Simulation summary

r2SCAN meta-GGA predicts that BaSrCo4O8 (P-3) (+3% uniaxial strain along [0001], other dimensions held) has a highest spin magnetic moment among all atomic sites of 2.564 μ_B.
HSE06+D3(BJ) predicts that trigonal VPtS3Se (#156) (ferromagnetic (0001) sheets with alternating magnetization) has a highest spin magnetic moment among all atomic sites of 1.561 μ_B.
HSE06 hybrid DFT gives tetragonal VSn2O6 (#136) (lattice parameters set to MoSn2O6 values) a highest spin magnetic moment among all atomic sites of 1.020 μ_B and an optical transition energy (median) of 8.591 eV.
HSE06 hybrid DFT gives ZnNi2Br6 (P-31m) (on the lattice of CdNi2Br6) a highest spin magnetic moment among all atomic sites of 1.643 μ_B.
DFT-LDA gives rhombohedral ZnIrF6 (#148) (remark: doubtful: the smearing may have much effect on the result) a highest spin magnetic moment among all atomic sites of 0.554 μ_B.
HSE06 hybrid DFT predicts that monoclinic YVOSe2 (#12) (ferromagnetic (001) sheets with alternating magnetization) has a highest spin magnetic moment among all atomic sites of 1.895 μ_B.
HLE16 gives trigonal RbMgCrCl6 (#149) (lattice parameters set to RbMgCrBr6 values) a highest spin magnetic moment among all atomic sites of 3.545 μ_B.
In the lab, Mn3WO6 (Ni3TeO6-type, R3) shows an ordered moment of 4.2 μB (for Mn, 5 K, neutron powder diffraction). r2SCAN meta-GGA gives rhombohedral Mn3WO6 (#148) (remark: not the ground state) a highest spin magnetic moment among all atomic sites of 4.492 μ_B and an optical transition energy (median) of 5.206 eV.
mBJ predicts that monoclinic PbVO3 (#11) (ferromagnetic (010) sheets with alternating magnetization) has a highest spin magnetic moment among all atomic sites of 0.921 μ_B.
sX-LDA predicts that rhombohedral VSb3Te8 (#166) has a highest spin magnetic moment among all atomic sites of 2.593 μ_B.
HSE06 hybrid DFT predicts that orthorhombic CoFeBi2O8 (#65) (+2.25% biaxial strain parallel to (100), zero out-of-plane strain) has a highest spin magnetic moment among all atomic sites of 2.455 μ_B.
optPBE-vdW predicts that rhombohedral FeBi2PbO6 (#146) (R3 ordering, 100% unlike pairs) has a highest spin magnetic moment among all atomic sites of 3.662 μ_B.
B1WC predicts that rhombohedral SrBiFeNbO6 (#146) has a highest spin magnetic moment among all atomic sites of 3.645 μ_B.
r²SCAN+rVV10 predicts that monoclinic SnReSe4 (#12) (remark: doubtful) has a highest spin magnetic moment among all atomic sites of 1.861 μ_B.
HSE06 hybrid DFT gives tetragonal EuAgSF (#129) a highest spin magnetic moment among all atomic sites of 6.706 μ_B.
HSE06 hybrid DFT predicts that monoclinic Sr2VO3 (#12) has a highest spin magnetic moment among all atomic sites of 2.540 μ_B.
HSE06 hybrid DFT gives trigonal V2SnS4Se2 (#156) a highest spin magnetic moment among all atomic sites of 1.253 μ_B.
HSE06+D3(BJ) predicts that orthorhombic Co2Te (#63) has a highest spin magnetic moment among all atomic sites of 1.896 μ_B.
r²SCAN+rVV10 predicts that VInF3 (Pm-3m) has a highest spin magnetic moment among all atomic sites of 2.668 μ_B.
HSEsol gives Rb4RuO4 (C2/m) a highest spin magnetic moment among all atomic sites of 1.354 μ_B.
HSE06 hybrid DFT gives rhombohedral CrMnF6 (#148) a highest spin magnetic moment among all atomic sites of 3.721 μ_B.
HSE06 hybrid DFT gives RuAgF6 (P-31c) (at 5 GPa) a highest spin magnetic moment among all atomic sites of 1.854 μ_B.
HSE06 hybrid DFT predicts that LiFeHfSnO6 (R3) (on the lattice of LiFeHfTiO6) has a highest spin magnetic moment among all atomic sites of 4.165 μ_B.
vdW-DF-cx predicts that BaMoPO6 (P312) has a highest spin magnetic moment among all atomic sites of 0.716 μ_B.